{"formula": "ordered Mg0.2Hg0.8Se0.2S0.8", "sg": "I-4", "xc": "r2SCAN+rVV10", "volume [Å3/atom]": 25.5}
{"formula": "Hf8Si5P4S", "sg": "Cmcm", "xc": "r²SCAN", "volume [Å3/atom]": 17.2}
{"formula": "Y2AlCr2F15", "sg": "R-3c", "xc": "HSE", "computed Eg (direct) [eV]": 5.84}
{"formula": "Ba3Ca2Si2N6", "sg": "C2/c", "xc": "HSE", "computed Eg (direct) [eV]": 2.77, "computed band gap with SOC [eV]": 2.63}
{"formula": "CuSc7O12", "sg": "R3", "xc": "r²SCAN", "density [g/cm3]": 4.15, "energy above the convex hull of competing phases [meV/atom]": 71, "crystal binding energy relative to isolated atoms [eV per atom]": 6.69}
{"formula": "Sc6CoTe2", "sg": "P-62m", "case": "(10-10) surface", "xc": "r2SCAN+rVV10", "surface energy per unit area [J/m^2]": 0.92}
{"formula": "Co5Ga", "sg": "P4/mmm", "xc": "r²SCAN", "total magnetic moment per atom [μ_B/atom]": 1.41}
{"formula": "SrBiO2Cl", "sg": "I4mm", "xc": "r2SCAN+rVV10", "shear modulus [GPa]": 27, "E [GPa]": 68}
{"formula": "Rh2GaAs", "sg": "Pmn2_1", "xc": "HSE", "computed energy gap [eV]": 0.00}
{"formula": "LiZnIn7Te8", "sg": "R3m", "xc": "r2SCAN+rVV10", "volume [Å3/atom]": 33.5}
{"formula": "HgNb2Mo6P4Se8", "sg": "P-6m2", "case": "treated as non-magnetic", "xc": "r2SCAN+rVV10", "volume [Å3/atom]": 21.9}
{"formula": "Er3RhB4", "sg": "Pmmm", "xc": "r²SCAN", "remark": "4f moments left out", "total magnetic moment per atom [μ_B/atom]": 0.00}
{"formula": "CaSn3", "sg": "R-3m", "xc": "r²SCAN", "volume [Å3/atom]": 31.8, "lab value": "CaSn3 (Pm-3m): volume = 26.49 Å³/atom (diffraction)"}
{"formula": "Bi2ThO4Te", "sg": "P4/mmm", "xc": "HSE", "computed energy gap [eV]": 0.24}
{"formula": "Cs3VO4", "sg": "Pnma", "case": "nitrogen-on-oxygen substitution (N_O)", "xc": "r2SCAN, against HSE06's band edges", "donor depth below Ec [eV]": 4.06, "dopant acceptor level above the VBM [eV]": 2.64, "depth of the deepest CTL from the closest band edge [eV]": 2.64}
{"formula": "ZnGeO3", "sg": "P3_112", "xc": "r²SCAN", "density [g/cm3]": 5.93, "energy above the convex hull of competing phases [meV/atom]": 23, "crystal binding energy relative to isolated atoms [eV per atom]": 4.52}
{"formula": "HfMoC2", "sg": "P6_3/mmc", "xc": "RPBE", "N adsorption energy (RPBE) [eV]": -0.86}
{"formula": "Ni7FeO8", "sg": "Fm-3m", "xc": "r2SCAN+U", "E_f [eV per atom]": -1.25}
{"formula": "W6GeSi", "sg": "Pmma", "case": "(001) surface", "xc": "r²SCAN", "surface energy per unit area [J/m^2]": 1.61}
{"formula": "Cu2BeTiTe4", "sg": "P-42m", "xc": "HSE", "volume [Å3/atom]": 26.2}
{"formula": "Hf6Hg4C5", "sg": "P-3m1", "xc": "GGA-PBEsol", "E_f [eV per atom]": -0.72}
{"formula": "Cs3GeTe3", "sg": "C2/c", "case": "treated as non-magnetic", "xc": "r2SCAN+rVV10", "E_f [eV per atom]": -1.01}
{"formula": "BC2N", "sg": "Pmm2", "case": "interstitial H", "xc": "r2SCAN+rVV10, against HSE06's band edges", "donor depth below Ec [eV]": 1.81, "defect acceptor level above the valence band edge [eV]": 2.95, "depth of the deepest CTL from the closest band edge [eV]": 1.81, "formation energy of H_i⁺ at the VBM [eV]": 2.63}
{"formula": "ordered Hf2.5Zr0.5N2(011)", "sg": "Pmmm", "xc": "r²SCAN", "work function [eV]": 3.52}
{"formula": "BaMgGe(001)", "sg": "P4/nmm", "xc": "r²SCAN", "work function [eV]": 1.60}
{"formula": "Ba2Ca2LaFe5O13", "sg": "Ima2", "xc": "r2SCAN+U", "volume [Å3/atom]": 13.2}
{"formula": "Ba16Cu7Hf2Te7O48", "sg": "P4/mmm", "xc": "r2SCAN+U", "density [g/cm3]": 7.05}
{"formula": "W2MoTe4(001)", "sg": "P-1", "xc": "r²SCAN", "remark": "on (001), next to Mo and Te", "r2SCAN H2(g) dissociative chemisorption barrier [eV]": 1.35, "DFT-r2SCAN reaction barrier for H2 dissociation from the adsorbed molecular precursor [eV]": 1.84, "r2SCAN TS energy for H2 dissociation relative to the gas-phase molecule and clean surface [eV]": 1.35}
{"formula": "CuTcO4", "sg": "P3_121", "xc": "r²SCAN", "E_f [eV per atom]": -1.26}
{"formula": "Cs2Cd3S4", "sg": "Ibam", "xc": "r²SCAN", "E_f [eV per atom]": -1.00}
{"formula": "SrAgAsO4", "sg": "Cmcm", "xc": "r2SCANh", "computed energy gap [eV]": 2.85}
{"formula": "Sr3GeSi2O9", "sg": "C2/c", "xc": "r2SCAN+rVV10", "shear modulus [GPa]": 43, "E [GPa]": 110}